Calculated properties

We ran PET-MAD-S 1.6 (machine-learned potential) on Nb2BiGe2Sb (P4mm) and found that its E_f is -0.26 eV per atom. We ran DFT (PBEsol) on ordered Na0.5Li0.5FeF3 (Amm2) (uniaxially strained by +1% along [100]) and found that its atomic volume is 10.7 A^3/atom. When Mg2Pt (Fm-3m) (same cell size and shape as PtIn2) is calculated with DFT (PBE) (remark: without LO-TO splitting), the highest optical phonon frequency at Γ is 230 cm⁻¹. We ran DFT (PBEsol) on ordered Cs0.5Rb0.5PbF3 (P4/mmm) and found that its directionally averaged hole effective mass (harmonic mean) is 0.344 m₀. We ran MACE-MPA-0 (machine-learned potential) on NiPd2PtSi4 (Pm) (-1% isotropic strain within the (001) plane) and found that its atomic volume is 14.1 A^3/atom. When ZrSi4GeN8 (I-4) is calculated with DFT-LDA, the electron band mass is 0.55 m₀. When C14 Mn2Zr is calculated with DFT (PBE) (remark: doubtful), the total magnetic moment per atom is 0.27 μ_B/atom. When GaAl3P2Sb2 (P-4m2) (+2% biaxial strain in the (001) plane) is calculated with PBE0, the theoretical direct gap Eg,dir is 2.123 eV. As measured, CaCl2 (Pnnm) has a band gap of 10.5 eV (single crystal, XPS and quantum yield). When orthorhombic CaCl2 (Pnnm) is calculated with HSE06 hybrid DFT, the theoretical bandgap is 7.11 eV. We ran PET-OMAD-S (machine-learned potential) on ordered Ta0.5Nb1.5CN (Pmm2) and found that its atomic volume is 11.0 A^3/atom. When GeSi5N8 (I-4) is calculated with DFT (PBE), the min. optical phonon freq. at Γ (imag. as negative) is 219.7 cm⁻¹. When Ru4CSi3 (R3) is calculated with r2SCAN meta-GGA, the E_f is -0.22 eV per atom. We ran PET-OMat-S+D3(BJ) (machine-learned potential) on Sb2SeTe2 (C2/m) and found that its E_f is -0.12 eV per atom. When InAgPBr (I212121) (under 2 GPa pressure) is calculated with DFT (PBEsol), the theoretical direct gap Eg,dir is 0.501 eV. As measured, PbSe (Fm-3m) has a volume of 28.71 Å³/atom (diffraction). We ran DFT (PBE) on rock salt PbSe (Fm-3m) and found that its atomic volume is 30.1 A^3/atom. We ran DFT-LDA on WC (P-6m2) (same cell size and shape as NbC) and found that its near-Fermi-level density of states (DOS, window half-width ≈ 0.2 eV) is 0.174 states/eV per atom and its average electron speed at the Fermi level is 4.934 10⁵ m/s. When GaAlAsSb (R3m) (-1% biaxial strain in the (0001) plane) is calculated with DFT (PBE), the atomic volume is 26.3 A^3/atom. When NiAs-type SnCu (P63/mmc) (-4.5% uniaxial strain along [0001]) is calculated with DFT-LDA, the near-Fermi-level density of states (DOS, window half-width ≈ 0.2 eV) is 0.297 states/eV per atom, the average electron speed at the Fermi level is 12.25 10⁵ m/s and the uniaxial stress (tension positive) is -9.313 GPa. When AlIn5N6 (P31m) is calculated with r2SCAN+D3(BJ)-ATM, the atomic volume is 14.5 A^3/atom. We ran r2SCAN+rVV10 on MgCdPb2O4 (I4mm) and found that its E_f is -1.42 eV per atom. When NbP (I41md) (-2% uniaxial strain along [001]) is calculated with DFT (PBEsol), the atomic volume is 15.4 A^3/atom. We ran DFT (PBEsol) on Zr2BiNaO6 (R3) (+2% (10-10) biaxial strain, out-of-plane dimension fixed) (remark: without LO-TO splitting) and found that its highest optical phonon frequency at Γ is 742 cm⁻¹. When NbTaSe5 (Pm) is calculated with DFT (PBE), the lattice constant a is 5.170 Å, the cell parameter along the b axis is 5.011 Å, the cell parameter along the c axis is 8.194 Å, the D_calc is 5.511 g/cm³, the mean nearest-neighbour distance is 2.517 Å and the lattice angle β of the conventional cell is 108.3 °. We ran DFT (PBE) on Al4PAs3 (P3m1) and found that its D_calc is 3.310 g/cm³, its mean nearest-neighbour distance is 2.442 Å, its lattice constant a is 4.003 Å, its cell parameter along the c axis is 13.15 Å and its avg. NN distance at the Al site (4 neighbors) is 2.456 Å.